Computed values

Ni6Au3Zn2Cu in No. 12 | GGA-PBEsol | bulk modulus B: 190 GPa
Hf2TiAl in No. 225 | HSE (remark: doubtful) | bulk modulus B: 115 GPa
wurtzite BAs in No. 186, +0.5% (10-10) biaxial strain | GFN1-xTB (tight binding) | volume per atom: 13.2 Å^3/atom [lab value: unstrained BAs (F-43m): volume = 13.63 Å³/atom (diffraction)]
Pb4SnS4Se in No. 166, +2% (0001) biaxial strain | HSE | calculated band gap Eg: 0.39 eV
Nb3NiMo4 in No. 123 | PET-OMat-S (machine-learned potential) | bulk modulus B: 211 GPa
MoCo2 in No. 63, at a pressure of 20 GPa | HSE (remark: without LO-TO splitting) | maximum zone-center phonon frequency (no LO-TO splitting): 338 cm⁻¹
BaMg2N2 in P-3m1, at 3 GPa | HSE | calculated band gap Eg: 1.92 eV
HfSiGe2O8 in C2/m | GGA-PBEsol | E_f: -2.37 eV/atom